First-principles data

Experimentally, Cu2MnAl (Fm-3m) has a = 5.947 Å (L21 (Cu2AlMn type), high-temperature form). At the BEEF-vdW level, Cu2MnAl Heusler alloy [Fm-3m] shows a lattice constant a of 5.984 Å.
According to DFT-PBEsol, H4B2O4 [P21/c] has a lattice constant a of 7.851 Å, a lattice constant b of 7.525 Å, a lattice constant c of 7.627 Å and a cell angle β of 121.84 degrees.
Experimentally, Ge (Fd-3m) has a = 5.658 Å (diamond, table headed low temperature). At the DFT-r2SCAN level, diamond-cubic germanium [No. 227] shows a lattice constant a of 5.676 Å.
Experiment gives GdRu2 (P63/mmc) a = 5.276, c = 8.904 Å (MgZn2 type (C14)). According to LAK, GdRu2 [P63/mmc] has a lattice constant a of 5.432 Å and a lattice constant c of 9.018 Å.
In the lab, NiNb2O6 (Pbcn) shows a = 14.022, b = 5.675, c = 5.015 Å (diffraction, on the paper's own axes). According to DFT (LDA), columbite-type nickel(II) niobate has a lattice constant a of 13.768 Å, a lattice constant b of 5.570 Å and a lattice constant c of 4.952 Å.
In experiments on Cu3NbS4 (P-43m), a = 5.5 Å (X-ray diffraction). According to OFR2, sulvanite copper niobium sulfide [No. 215] has a lattice constant a of 5.437 Å.
Measurements on SrCO3 (Pnma) find a = 5.997, b = 5.09, c = 8.358 Å (diffraction, on the paper's own axes). At the r²SCAN0 level, strontianite (SrCO3) [Pnma] shows a lattice constant a of 5.986 Å, a lattice constant b of 5.087 Å and a lattice constant c of 8.389 Å.
Experimentally, Cs3As (P63cm) has a = 10.783, c = 11.147 Å (single crystal, 293 K, single-crystal X-ray diffraction). According to DFT-PBEsol, Cs3As [P63cm] has a lattice constant a of 10.636 Å and a lattice constant c of 11.063 Å.
At the DFT-HSE06 level, monoclinic Tl2Te3 (dithallium tritelluride) [No. 9] shows a lattice constant a of 12.097 Å, a lattice constant b of 6.828 Å, a lattice constant c of 10.513 Å and a cell angle β of 121.55 degrees.
In experiments on Ag7AsS6 (P213), a = 10.475 Å (diffraction). At the revTPSS level, argyrodite-type Ag7AsS6 shows a lattice constant a of 10.394 Å.
According to DFT-PBEsol, α-Na2B4O7 [P-1] has a lattice constant a of 6.552 Å, a lattice constant b of 8.674 Å, a lattice constant c of 10.515 Å, a cell angle α of 93.15 degrees, a cell angle β of 94.49 degrees and a cell angle γ of 90.72 degrees.
In the lab, TlAgTe2 (I-4m2) shows a = 3.92, c = 15.22 Å (298 K). At the BEEF-vdW level, tetragonal TlAgTe2 [No. 119] shows a lattice constant a of 3.626 Å and a lattice constant c of 19.260 Å.
In the lab, BPO4 (I-4) shows a = 4.341, c = 6.653 Å (H0_7). According to DFT-r2SCAN, cristobalite-type boron orthophosphate has a lattice constant a of 4.348 Å and a lattice constant c of 6.656 Å.
According to RPBE, Bi3FeMo2O12 [C2/c] has a lattice constant a of 17.281 Å, a lattice constant b of 12.267 Å, a lattice constant c of 5.414 Å and a cell angle β of 107.47 degrees.
At the r²SCAN+D3 level, triclinic KSbSe2 [No. 2] shows a lattice constant a of 6.433 Å, a lattice constant b of 6.436 Å, a lattice constant c of 12.410 Å, a cell angle α of 99.37 degrees, a cell angle β of 99.01 degrees and a cell angle γ of 103.35 degrees.
In the lab, SeO2 (P42/mbc) shows a = 8.353, c = 5.051 Å (tetragonal). At the revTPSS level, α-selenious anhydride shows a lattice constant a of 8.498 Å and a lattice constant c of 5.118 Å.
Experiment gives TbN (Fm-3m) a = 4.92 Å. According to vdW-DF2, rocksalt terbium(III) nitride has a lattice constant a of 5.037 Å.
In experiments on MgCu2 (Fd-3m), a = 7.08 Å (C15). According to DFT (LDA), cubic Laves phase MgCu2 has a lattice constant a of 6.842 Å.
In the lab, EuWO4 (I41/a) shows a = 5.411, c = 11.936 Å (scheelite type). According to DFT-HSE06, EuWO4 [I41/a] has a lattice constant a of 5.447 Å and a lattice constant c of 11.983 Å.
Experiment gives V5Ge3 (I4/mcm) a = 9.566, c = 4.841 Å (polycrystal, powder X-ray diffraction). According to DFT-HSE06, tetragonal V5Ge3 [No. 140] has a lattice constant a of 9.722 Å and a lattice constant c of 4.838 Å.
In experiments on LaPt (Cmcm), a = 3.974, b = 11.037, c = 4.558 Å (on the paper's own axes). According to revTPSS, LaPt [Cmcm] has a lattice constant a of 3.944 Å, a lattice constant b of 11.003 Å and a lattice constant c of 4.552 Å.
Measurements on AlO(OH) (Pmn21) find a = 2.83 Å (single crystal, 295 K, single-crystal X-ray diffraction, on the paper's own axes). According to r²SCAN0, δ-aluminum oxide hydroxide [No. 31] has a lattice constant a of 2.812 Å, a lattice constant b of 4.209 Å and a lattice constant c of 4.684 Å.
As measured, Ag2GeS3 (Cmc21) has a = 11.79, b = 7.075, c = 6.342 Å (powder XRD refinement, on the paper's own axes). According to LAK, orthorhombic Ag2GeS3 [No. 36] has a lattice constant a of 12.190 Å, a lattice constant b of 7.222 Å and a lattice constant c of 6.521 Å.
Experiment gives SiC (F-43m) a = 4.359 Å (3C cubic zincblende, powder diffraction reference card). According to vdW-DF-cx, 3C-carborundum [No. 216] has a lattice constant a of 4.369 Å.